DFT results

Crystal & Space group & Case & Functional & Remark & Result & experimental value \\
\hline
InGaBAs3 & Imm2, No. 44 & - & PBEsol & - & shear modulus (Hill average) 41.07 GPa; Young's modulus (Hill average) 104.7 GPa; Poisson's ratio (Hill average) 0.275; Vickers hardness (empirical estimate) 6.201 GPa; longitudinal speed of sound in a polycrystal 4.885 km/s; transverse speed of sound in a polycrystal 2.723 km/s & - \\
Cd6MgSe3Te4 & R3m & - & HSEsol & - & calculated smallest direct gap 1.041 eV; hole mass (harmonic mean over directions) 0.298 m_e & - \\
In2Al2N3P & Cm & +1% uniaxial strain along [001] & PBEsol & without LO-TO splitting & highest zone-center phonon 668 cm⁻¹ & - \\
Zr3ScAu4 & I4mm, No. 107 & - & PBEsol & - & bulk modulus 132 GPa & - \\
chalcopyrite CdSnSb2 & - & (100)-plane biaxial strain: -1.2% & r2SCAN & without LO-TO splitting & highest zone-center phonon 182 cm⁻¹ & - \\
AuAlS2 & R-3m, No. 166 & - & MACE-MPA-0 (machine-learned potential) & - & elastic constant C44 18.12 GPa; Poisson's ratio (Hill average) 0.332 & - \\
BaIrGe & P4/nmm, No. 129 & - & PBEsol & - & lattice constant a 4.181 Å; lattice constant c 9.400 Å; density 8.129 g/cm³; mean distance to the nearest neighbour 2.745 Å; shortest distance from Ge to its first shell of neighbours 2.470 Å; longest distance from Ge to its first shell of neighbours 2.470 Å & - \\
Ca2Pd & I4/mcm, No. 140 & - & PET-OMat-S (machine-learned potential) & without LO-TO splitting & highest zone-center phonon 192 cm⁻¹ & - \\
Hf3NbCN3 & Pmmm, No. 47 & lattice parameters set to Hf3ZrCN3 values & LDA & - & density of states within about 0.2 eV of the Fermi level 0.302 states/eV per atom & - \\
HfSe & P-6m2, No. 187 & lattice parameters set to TiSe values & BEEF-vdW & - & density of states within about 0.2 eV of the Fermi level 0.083 states/eV per atom & - \\
Pb3Zn2Se5 & R3m & on the lattice of Pb3Zn2S5 & r2SCAN+rVV10 & - & mean distance to the nearest neighbour 2.548 Å; mean distance from the Se site to its first shell of neighbours 2.522 Å & - \\
Bi2GeTe4 & C2/m, No. 12 & - & PBEsol & - & formation energy -0.1 eV per atom & Bi2GeTe4 (R-3m): formation enthalpy = -114 kJ/mol \\
nickel diarsenide (NiAs2) & C2/c, No. 15 & lattice parameters set to PdAs2 values & HSE06 & - & calculated band gap 0.9 eV & unstrained NiAs2 (β, rammelsbergite, marcasite type, Pnnm): band gap = 0.05 eV (ceramic, thermal gap, approximate, from data at 400-500 K, resistivity vs temperature) \\
RbSnInF6 & P1, No. 1 & - & r2SCAN & doubtful & electron effective mass 1.04 electron masses & - \\
orthorhombic MgSiN2 & Pna21 & +1.5% biaxial strain in the (100) plane & PBEsol & without LO-TO splitting & highest zone-center phonon 923 cm⁻¹ & unstrained MgSiN2 (wurtzite-derived orthorhombic, Pna21): highest zone-centre phonon = 1026 cm⁻¹ (powder, Raman) \\
Sc2SbTe & R-3m, No. 166 & - & HSE06 & - & lowest optical phonon at the zone centre (negative if imaginary) 115.5 cm⁻¹ & - \\
B6P2AsSb3 & P3m1, No. 156 & (10-10)-plane biaxial strain: -0.8% & r2SCAN & - & lowest optical phonon at the zone centre (negative if imaginary) 65.79 cm⁻¹ & - \\
MgY2Cu & P4mm, No. 99 & lattice parameters set to MgY2Ag values & HSE06 & - & calculated band gap 0.0 eV & - \\
Fe2Al & I4/mcm, No. 140 & - & HSE06 & - & formation energy 0.1 eV per atom & - \\
Sn2Ge3 & Imma & - & GFN1-xTB (tight binding) & - & lowest optical phonon at the zone centre (negative if imaginary) 21.48 cm⁻¹ & - \\
La2ZnCu3 & Pmm2 & - & PBEsol & - & formation energy -0.2 eV per atom & - \\
ZrRh2Ag & P4/mmm & - & vdW-DF-cx & - & density of states within about 0.2 eV of the Fermi level 0.904 states/eV per atom; mean Fermi velocity 2.948 10⁵ m/s & - \\
Cu7Al & Fm-3m, No. 225 & lattice parameters set to Rh7Al values & rMS-RPBEl & - & density of states within about 0.2 eV of the Fermi level 0.279 states/eV per atom & - \\
Sr8IrRu3 & Pm-3m & - & r2SCAN & - & density of states within about 0.4 eV of the Fermi level 0.857 states/eV per atom; highest zone-centre vibration of the computed cell 154.5 cm⁻¹ & - \\
MnAlSi & I4mm, No. 107 & - & PBEsol & - & shear modulus (Hill average) 144.6 GPa; Young's modulus (Hill average) 343.0 GPa; elastic constant C11 333.2 GPa; elastic constant C12 109.0 GPa; elastic constant C13 116.4 GPa & - \\
BaCaPdGa & R3m, No. 160 & - & WC & doubtful: it includes the strain energy of another functional's geometry & formation energy -0.5 eV per atom & - \\
molybdenum dinitride (MoN2) & P6_422, No. 181 & - & r2SCAN+D3(BJ) & doubtful & mean electronic relative permittivity 13.18; long-wavelength refractive index (mean over directions) 3.630 & - \\
2H-tungsten diselenide & - & -1% [11-20] uniaxial strain & MACE-MPA-0+D3(BJ) (machine-learned potential) & - & energy relative to the unstrained cell 1.227 meV/atom; uniaxial stress, positive in tension -1.941 GPa & - \\
Li2MgZrSe4 & P2/m, No. 10 & - & PET-OMAD-S+D3(BJ) (machine-learned potential) & - & bulk modulus 52 GPa & - \\
Ba2IrZnN & P4/mmm, No. 123 & - & HSE06 & - & density of states within about 0.2 eV of the Fermi level 0.423 states/eV per atom & - \\
Ge3S3Se2Te & P3m1, No. 156 & - & LDA & doubtful: it includes the strain energy of another functional's geometry & formation energy -0.2 eV per atom & - \\
AgTaWMo & Pm, No. 6 & - & PET-OMat-S (machine-learned potential) & - & bulk modulus 185 GPa & - \\